C3HI2NS (No. 14) | r²SCAN+rVV10 | electron density of states mass: 4.1 m_e | effective density of conduction states at 300 K: 2.1e+20 per cm³ | distance to the next conduction band: 0.00 eV | hole mass: 2.1 m_e | hole density of states mass: 3.2 m_e | effective density of valence states at 300 K: 1.4e+20 per cm³
LaTa3O9 (No. 12) | r2SCAN meta-GGA | electrons per atom (filled shells, O 2p): 4.9 | band centre from the valence band top (filled shells, O 2p): -2.45 eV
Cs3NbF6 (P-1) | r2SCAN meta-GGA | hole mass (at 6° from b): 32 m_e
MnSc2SnO6 (No. 146) | r²SCAN+U | energy above hull: 35 meV/atom | density: 5.02 g/cm³ | formation energy with spin-orbit coupling: -2.927 eV/atom
KLuBeSe3 (Cmcm) | r²SCAN+rVV10 shifted to the HSE06 gap | refractive index at 589 nm (along a): 2.45 | refractive index at 589 nm (along b): 2.29 | refractive index at 589 nm (along c): 2.43
MgHfB4 (No. 191) | r2SCAN meta-GGA | bulk modulus: 189 GPa
Y2Cu4Ge3Si (No. 115) | r2SCAN meta-GGA | mean Bader basin volume (Y): 15.5 Å³ | mean Bader basin volume (Cu): 14.6 Å³ | mean Bader basin volume (Ge): 19.3 Å³ | mean Bader basin volume (Si): 17.4 Å³
Rb2Hf3OF12 (No. 166) | r2SCAN meta-GGA | volume: 14.2 Å³/atom [expt.: volume 14.17 Å³/atom (diffraction)]
RhIn6Ge2 (No. 189) | r2SCAN meta-GGA | states at the Fermi level per eV per atom of its element (Rh 4d): 0.36 | states at the Fermi level per eV per atom of its element (In 5s): 0.11 | states at the Fermi level per eV per atom of its element (In 5p): 0.17 | states at the Fermi level per eV per atom of its element (Ge 4s): 0.056 | states at the Fermi level per eV per atom of its element (Ge 4p): 0.32
Sc5Ru6Si (No. 71) | r2SCAN meta-GGA | mean Bader charge (Sc): 1.48 e | mean Bader charge (Ru): -1.25 e | mean Bader charge (Si): 0.11 e
Ca5Bi2As (Pnma) | r²SCAN+rVV10 | mean Bader basin volume (Ca): 16.3 Å³ | mean Bader basin volume (Bi): 54.3 Å³ | mean Bader basin volume (As): 44.9 Å³
CaPtSi2 (No. 63) | r2SCAN meta-GGA | electrons per atom (filled shells, Pt 5d): 9.0 | band centre from the Fermi level (filled shells, Pt 5d): -4.41 eV | electrons per atom (filled shells, Si 3p): 3.1 | band centre from the Fermi level (filled shells, Si 3p): -3.53 eV
CsTaV2O8 (P21/m) | r2SCAN meta-GGA | density: 4.39 g/cm³
Mg6PdPt5 (No. 65) | r2SCAN meta-GGA | unscreened plasma energy of free electrons: 6.75 eV | least unscreened plasma energy over polarisations: 6.22 eV | lowest plasmon: 15.67 eV | plasmonic quality −ε1/ε2 at 633 nm: 0.69 | sunlight absorbed by an opaque piece: 30 % | daylight through a 10 nm film: 28 %
Mn4Pt15Sn (No. 123) | r2SCAN meta-GGA | states at the Fermi level per eV per atom of its element (Mn 3d): 0.19 | states at the Fermi level per eV per atom of its element (Pt 5d): 0.74 | states at the Fermi level per eV per atom of its element (Sn 5s): 0.10 | states at the Fermi level per eV per atom of its element (Sn 5p): 0.12
C15H16Cl2N2Pd (No. 2) | r²SCAN+rVV10 | hole mass (at 10° from the normal to the ac plane): 9.8 m_e | hole mass (at 11° from a): 24 m_e